Crystal; Space group; Case; Theory; Volume [Å³/atom]; observed
Na3Ir3Se5S; #8; -; HSE06; 20.0; -
InBPAs; #25; -; PET-OMAD-S (machine-learned potential); 18.6; -
Na2RbPS4; #121; -; r2SCAN; 25.9; -
AgInSn; Pmc21; -; PET-OMat-S (machine-learned potential); 24.2; -
LaIrH6; #166; -1.2% biaxial strain in the (11-20) plane; vdW-DF3-opt1; 8.9; -
Zn6S3Se2Te; #115; -; LDA; 21.0; -
rock-salt titanium(III) nitride; -; +1.2% biaxial strain in the (111) plane; r2SCAN; 9.6; unstrained TiN (Fm-3m): volume = 9.49 Å³/atom (diffraction)
ZnGa2SiN4; #121; -; SCAN+rVV10; 10.7; -
Cu7Te; Fm-3m; -; vdW-DF3-opt1; 13.1; -
BaLaFeO4; #107; -; r2SCAN; 14.7; -
In3AlSbAs3; #38; -; PBEsol; 28.4; -
cubic Sr2Si; Fm-3m; -; CHGNet 0.3.0 (machine-learned potential); 36.6; Sr2Si (Pnma): volume = 33.35 Å³/atom (diffraction)
half-Heusler lithium zinc nitride; -; -; PET-OMAD-S (machine-learned potential); 9.5; volume = 9.67 Å³/atom (diffraction)
orthorhombic tungsten diphosphide; -; +2% biaxial strain in the (001) plane; MS-B86bl; 15.0; unstrained WP2 (Cmc21): volume = 14.64 Å³/atom (diffraction)
Sr3CaPb2Sn2O12; P1; -; r2SCAN; 13.8; -
red copper oxide (Cu2O); #224; at 8 GPa; HSE06; 12.3; Cu2O (Pn-3m) at ambient pressure: volume = 12.97 Å³/atom (diffraction)
Ta2V3; #69; -; HSE12s; 15.2; -
Si2Se3S; #5; -; PBEsol; 24.5; -
Hf2RuAl3; #166; -; PET-OMAD-S (machine-learned potential); 16.4; -
Na2Mg2Si2O7; P-31m; -; r2SCAN; 10.6; -
TiNbMoCo; #216; -; SCAN; 15.1; -
antiperovskite Rb3AuO; Pm-3m; -; SevenNet-0 (machine-learned potential); 35.2; volume = 33.29 Å³/atom (diffraction)
Sc6Zn2HgAl3; #65; -; r²SCAN+SOC; 19.4; -
Ti4CN2; #119; -; rev-vdW-DF2; 11.0; -
Al2Ge2Se3S; #42; -; PET-MAD-S 1.6 (machine-learned potential); 23.1; -
In4As2PSb; #82; +2% biaxial strain in the (001) plane; SG4; 29.3; -
In3Al2AsSb4; #160; -; HSE06; 31.3; -
NaLuRuH6; #216; -; r2SCAN; 9.1; -
Ga3PAs2; #44; -; r2SCAN; 21.9; -
Cu2PbTe3; Imm2; -; optPBE-vdW; 31.2; -
Zr4AlAsN2; #187; -; HSE06; 16.0; -
Cd2Mg2SSe3; #156; -; r2SCAN; 26.7; -